compound, space group, system, expt., functional, remark, result
CrCo₂Ni₂ intermetallic, C2/m, -, -, PET-OMat-S (machine-learned potential), -, isotropic aggregate V_S 3.482 km/s; Debye temperature from elastic wave velocities 520.2 K
Mg9InSn2, P4/mmm, -, -, PBEsol, without LO-TO splitting, maximum zone-center phonon frequency (no LO-TO splitting) 243 1/cm
lanthanum iron manganese silicide LaFeMnSi₂, I-4m2, -, -, r2SCAN, doubtful, net magnetic moment μ 0.42 μB per atom
zinc nickel antimonide ZnNi₂Sb, Fm-3m, -, -, MS2, doubtful: it includes the strain energy of another functional's geometry, formation energy -0.12 eV/atom
barium hafnium oxide Ba₄Hf₃O₁₀, I4/mmm, under +1.5% shear between [100] and [001], -, r2SCAN, -, calculated VBM–CBM gap 4.19 eV
HfRhPtAu, Pmmm, -, -, optB86b-vdW, -, mean atomic volume 16.2 Å3/atom
ordered BaSe₀.₇₅Te₀.₂₅, I4/mmm, under uniaxial strain of +1% in the [110] direction, -, WC, -, E_strain 0.439 meV atom⁻¹; uniaxial stress (tension positive) 0.435 GPa
Cd4Zn2Se2Te3S, P1, +2% biaxial strain in the (100) plane, -, PBEsol, -, E_strain 6.204 meV atom⁻¹; ⟨σ_∥⟩ (tension positive) 1.727 GPa
BaSrCa2O2Se2, P3m1, -, -, LDA, -, formation energy -2.41 eV/atom
AgGaTe2, P1, -, AgGaTe2 (I-42d): volume 29.51 Å³/atom (diffraction), PBEsol, -, mean atomic volume 29.4 Å3/atom
LaRh₂GeP, I4mm, -, -, BEEF-vdW, -, formation energy -0.98 eV/atom
Mg2Sc2Cd3Zn, P-4m2, -, -, PET-OMat-S (machine-learned potential), -, polycrystalline shear modulus in the Voigt-Reuss-Hill approximation 30.08 GPa; E_VRH 76.84 GPa; elastic modulus C11 112.5 GPa; elastic modulus C12 11.30 GPa; elastic modulus C13 48.87 GPa; elastic modulus C33 74.30 GPa
Zr₃HfCN₃, I4mm, -, -, MACE-MPA-0 (machine-learned potential), -, softest optical mode frequency at q = 0 (negative if unstable) 131.3 1/cm
α-titanium, -, under uniaxial strain of +0.5% in the [11-20] direction, -, AM05, without LO-TO splitting, maximum zone-center phonon frequency (no LO-TO splitting) 195 1/cm
AcLaTl₂Se₃S, Pm, -, -, MACE-MPA-0 (machine-learned potential), -, formation energy -1.47 eV/atom
Zr2CSi, Pmc21, -, -, HSE06, -, mean atomic volume 14.5 Å3/atom
Ca₄PCl₅, C2/m, under uniaxial strain of +2% in the [100] direction, -, DD-PBE0, -, calculated E_g^dir 3.923 eV
Zr₃GeO₈, P-43m, -, -, r2SCAN, without LO-TO splitting, maximum zone-center phonon frequency (no LO-TO splitting) 755 1/cm
Sc6GaN7, I4/mmm, -, -, PBEsol, -, calculated VBM–CBM gap 0.00 eV
HfZrMoAu intermetallic, P4mm, -, -, WC, -, density of states N(E) averaged over approximately E_F ± 0.2 eV 0.769 states/eV per atom; avg. Fermi velocity v_F 4.131 10⁵ m/s
CdZnO2, I-42d, -, -, MACE-MPA-0 (machine-learned potential), -, softest optical mode frequency at q = 0 (negative if unstable) 87.60 1/cm
HgCd₂SSe₂, P3m1, -, -, r2SCAN, -, crystal density 7.618 g cm⁻³; mean NN distance 2.794 angstrom; unit-cell edge length a 3.982 angstrom; c lattice constant 9.768 angstrom; mean distance d_avg of the 6 nearest atoms from the Hg site 2.831 angstrom
ordered Sc₂Se₁.₅Te₁.₅, Cm, -, -, rVV10, -, formation energy -1.39 eV/atom
B₂PAs, P-4m2, at 16 GPa, -, r2SCAN, without LO-TO splitting, maximum zone-center phonon frequency (no LO-TO splitting) 840 1/cm
chalcopyrite zinc tin nitride, -, -, -, M06-SX, -, calculated VBM–CBM gap 1.60 eV
tantalum molybdenum nitride TaMo₂N₃, Amm2, -, -, PBEsol, -, crystal density 11.31 g cm⁻³; mean NN distance 2.175 angstrom; unit-cell edge length a 2.842 angstrom; b 2.871 angstrom; c lattice constant 14.93 angstrom; mean distance d_avg of the 6 nearest atoms from the Mo site 2.185 angstrom
PbSnSeTe, R3m, -, -, PBEsol, doubtful: the gap is so narrow that the bands may be crossed or inverted, calculated E_g^dir 0.103 eV
ordered Zr₀.₅Ti₀.₅PtSi, P-4m2, (001)-plane biaxial strain: -4.5%, -, LAK, -, E_strain 54.96 meV atom⁻¹; ⟨σ_∥⟩ (tension positive) -10.82 GPa
Ni₄CuAgAl₆ intermetallic, C2/m, -, -, r2SCAN, -, mean atomic volume 12.6 Å3/atom
ordered Cd₀.₈Zn₀.₂Se₀.₂Te₀.₈, I-4m2, -, -, PBEsol+D3(BJ), -, mean atomic volume 30.6 Å3/atom
FeBi2, I4/mcm, -, -, r2SCAN, -, isotropic aggregate V_S 1.433 km/s; Debye temperature from elastic wave velocities 167.3 K
CoPtCu intermetallic, P4/nmm, -, -, MACE-MPA-0 (machine-learned potential), -, formation energy -0.09 eV/atom